Computed values

| crystal | symmetry | system | method | remark | result | lab value |
|---|---|---|---|---|---|---|
| trigonal Ga3InSe3S | P3m1 | under biaxial strain of +1% in the (0001) plane | PBE+D3(BJ) | - | unit-cell parameter a 3.826 Å; c-axis lattice parameter 15.88 Å; ρ 4.892 g cm⁻³; average distance from each atom to its closest neighbor 2.498 Å; minimum distance from In to its nearest neighbors 2.616 Å; distance from In to its farthest first-shell neighbor 2.619 Å | - |
| WC-type NbN | P-6m2 | - | DFT-PBE | - | average volume per atom 10.9 Å³/atom | volume = 10.44 Å³/atom (diffraction) |
| triclinic cadmium nickel oxide CdNi3O4 | P1 | - | PBE+U | - | calculated E_g sampled on the k-grid (possibly larger than the full-zone gap, set to 0 when less than 0.1 eV) 0.72 eV | - |
| scheelite-type TcKO4 | I41/a | at 6 GPa | DFT (LDA) | - | average volume per atom 13.5 Å³/atom | TcKO4 (I41/a) at ambient pressure: volume = 16.99 Å³/atom (diffraction) |
| monoclinic molybdenum vanadium selenide MoVSe4 | Pc | - | DFT (LDA) | doubtful: it includes the strain energy of another functional's geometry | heat of formation -0.35 eV/atom | - |
| tetragonal strontium zirconium niobium oxide Sr2ZrNbO6 | P4/mmm | - | DFT-PBE | - | average volume per atom 14.0 Å³/atom | - |
| orthorhombic NiCo5Ge3Si3 | Imm2 | - | DFT-PBEsol | - | unit-cell parameter a 3.989 Å; unit-cell edge length b 12.03 Å; c-axis lattice parameter 5.635 Å; ρ 8.048 g cm⁻³; average distance from each atom to its closest neighbor 2.426 Å | - |
| Hf2ZrSe4Te2 | C2/m | +4.5% biaxial strain in the (100) plane | rVV10 | - | average volume per atom 30.0 Å³/atom | - |
| In2CrO6 | P-31m | +3% uniaxial strain along [0001] | DFT-PBEsol | - | average volume per atom 11.3 Å³/atom | - |
| ordered Hf0.5Zr0.5S2 | - | 2D sheet | PBE0@PBE | - | IP 7.34 eV | - |
| TlCdVF6 | P42nm | - | PBE+U | - | average volume per atom 17.0 Å³/atom | - |
| monoclinic niobium titanium oxide NbTi5O12 | C2/m | -2.4% (001) biaxial strain, out-of-plane dimension fixed | DFT-PBE | - | calculated bandgap energy 0.00 eV | - |
| Ag2Ni3Sn2 | C2/m | +1.5% uniaxial strain along [010], other dimensions held | rSCAN | - | calculated bandgap energy 0.00 eV | - |
| hexagonal ordered Si0.5Ge0.5 | P-6m2 | under biaxial strain of -1.5% in the (10-10) plane | Tersoff (force field) | - | lowest ω_opt(Γ) (< 0 if imaginary) 122.4 1/cm | - |
| tetragonal Ni5Au3 intermetallic | I4/mmm | under biaxial strain of -1% in the (110) plane | DFT (LDA) | - | DOS within ~0.2 eV of E_F 1.575 states/eV per atom; spin polarization around the Fermi energy -68.98 %; highest spin moment of any atom 0.525 μB | - |
| rhombohedral ruthenium lead silicide Ru4PbSi3 | R3 | - | MACE-MPA-0 (machine-learned potential) | - | C44 78.67 GPa; ν (Hill average) 0.293; longitudinal wave velocity of the polycrystalline aggregate 5.086 km s⁻¹; v_t (polycrystal) 2.753 km s⁻¹; Θ_D (elastic) 370.9 K | - |
| tetragonal tungsten vanadium oxide WVO4 | I-4m2 | - | WC | - | total magnetic moment per atom 0.43 μB per atom | - |
| tetragonal yttrium scandium nitride YScN2 | P4/mmm | - | SCAN | doubtful | CBM effective mass 0.23 m_0 | - |
| trigonal NiAl2 intermetallic | P-3m1 | - | EAM (force field) | doubtful: it relaxed to a cell whose proportions differ from the given one's by over 8% | average volume per atom 14.8 Å³/atom | - |
| rock-salt MgS | Fm-3m | - | DFT-PBE | - | average volume per atom 17.8 Å³/atom | volume = 17.61 Å³/atom (diffraction) |
| AlBN2 | P-4m2 | +2% biaxial strain in the (110) plane | DFT-PBEsol | without LO-TO splitting | top zone-centre optical mode 923 1/cm | - |
| hexagonal ordered W0.75Mo0.25O2 | P-6m2 | - | DFT-r2SCAN | - | directionally averaged hole effective mass (harmonic mean) 0.500 m_0 | - |
| ZrNb4C2N3 | R3m | +1.6% biaxial strain in the (0001) plane | DFT-PBEsol | - | DOS within ~0.2 eV of E_F 0.410 states/eV per atom; E_strain 7.989 meV per atom; average in-plane stress (tensile positive) 7.263 GPa | - |
| orthorhombic PdAuSn8 intermetallic | C222 | under biaxial strain of +2% in the (001) plane | DFT-PBEsol | doubtful | E_strain 6.209 meV per atom | - |